Calculated properties

cubic double perovskite CoIrO6Sr2 by r²SCAN → formation energy -2.0 eV atom⁻¹
FeIn2Zr6 (space group P-62m) by r²SCAN → highest magnetic moment on any atom 1.61 μB, magnetization 0.00 T, magnitude of the spin polarisation of the Fermi-level density of states 0.0 %, energy advantage of parallel spin alignment over the best alternative arrangement -11 meV per magnetic atom
BiFSrZn (space group P4/nmm) by r²SCAN → crystal density 6.94 g/cm³, E_hull (compound itself excluded from the hull) 13 meV/atom, cohesive energy Ec 3.47 eV atom⁻¹
Be2Br11Tl3 (space group P321) by r2SCAN+rVV10 → volume 29 Å^3/atom
CLiNaO3 (space group P-6) by HSE → computed electronic band gap 6.6 eV
BaCaI3 (space group Cmc2_1) by r2SCAN+rVV10 (remark: the crystal is unstable) → energy change ΔE on giving off solid I 2.34 eV atom⁻¹
Pb2Mn2CrO9 (space group P-1) by r2SCAN+U (remark: the magnetic order is undecided) → highest magnetic moment on any atom 2.60 μB, magnetization 0.38 T, energy advantage of parallel spin alignment over the best alternative arrangement 0.0 meV per magnetic atom
CoO6Pa2 (space group C2/m) by r2SCAN+U → bulk elastic modulus 181 GPa
AlGeSe (space group R-3m) by r2SCAN+rVV10 → net magnetization 0.0 Bohr magnetons per atom
BaCd2Ge2 (space group I4/mmm) by r²SCAN → crystal density 6.71 g/cm³, E_hull (compound itself excluded from the hull) -11 meV/atom, cohesive energy Ec 2.81 eV atom⁻¹, density of states at the Fermi level 0.17 per eV per atom
CuFHO (space group Pc) by r2SCAN+rVV10 → formation energy -1.3 eV atom⁻¹
Ce2Rh3Si5 (space group Ibam) by GGA-PBE → crystal density 7.14 g/cm³, E_hull (compound itself excluded from the hull) -30 meV/atom, cohesive energy Ec 5.84 eV atom⁻¹, density of states at the Fermi level 0.59 per eV per atom
InNaO6Zr2 (space group R-3) by r2SCAN+rVV10 → net magnetization 0.0 Bohr magnetons per atom
Br6CdRu (space group C2) by r2SCAN+rVV10 → energy advantage of parallel spin alignment over the best alternative arrangement -11 meV per magnetic atom
MgPt3 (space group Pm-3m) by r²SCAN → formation energy -0.6 eV atom⁻¹ [lab value: formation enthalpy -178 kJ/mol, or -0.4612 eV/atom (powder, 298 K, solution calorimetry in tin)]
Li2LuO4Y (space group Pc) by HSE → computed minimum direct band gap 6.07 eV, crystal density 6.63 g/cm³
Cl6RuTl2 (space group I4/mmm) by r2SCAN+rVV10 → net magnetization 0.0 Bohr magnetons per atom
Na7LiO4 (space group Pm) by r²SCAN → volume 12 Å^3/atom
Br2I4MoY (space group C2) by r2SCAN+rVV10 → formation energy -1.1 eV atom⁻¹
Bi2Ni (space group C2/m) by r2SCAN+rVV10 → net magnetization 0.0 Bohr magnetons per atom
O3SbSc (space group P6_3mc) by r2SCAN+D4 → volume 16 Å^3/atom
Ca5SiSb2 (space group R-3m) by diffusion Monte Carlo on cohesion (with LDA's fixed nodes, against r2SCAN) → DMC correction to the cohesive energy -0.26 eV atom⁻¹
cubic perovskite BaMoO3 by GGA-PBE → volume 13 Å^3/atom
CsMgBr3 (space group Pm-3m) by r2SCAN+rVV10 → net magnetization 0.0 Bohr magnetons per atom
Cl4K2Pd (space group I4/mmm) by HSE → computed electronic band gap 3.2 eV [lab value: Cl4K2Pd (P4/mmm): optical gap 1.83 eV (single crystal, 8 K, optical absorption)]
TcN4Cl2 (space group I4/mmm) by r2SCAN+rVV10 → computed electronic band gap 0.0 eV
B2Cl9Li3 (space group P2_1) by r2SCAN+rVV10 → volume 21 Å^3/atom
AsCsMn2Po (space group Cmcm) by r2SCAN+rVV10 → net magnetization 0.0 Bohr magnetons per atom
KPaSe3 (space group Pm-3m) by HSE → computed minimum direct band gap 1.61 eV
CFNa3O3 (space group R-3c) by r²SCAN → crystal density 2.75 g/cm³, cohesive energy Ec 4.67 eV atom⁻¹
BaO6PbV2 (space group I4mm) by r²SCAN → crystal density 6.61 g/cm³, E_hull (compound itself excluded from the hull) 97 meV/atom, cohesive energy Ec 5.65 eV atom⁻¹
PrMg3Zn4 (space group Im-3m) by r²SCAN → crystal density 4.90 g/cm³, density of states at the Fermi level 0.608 per eV per atom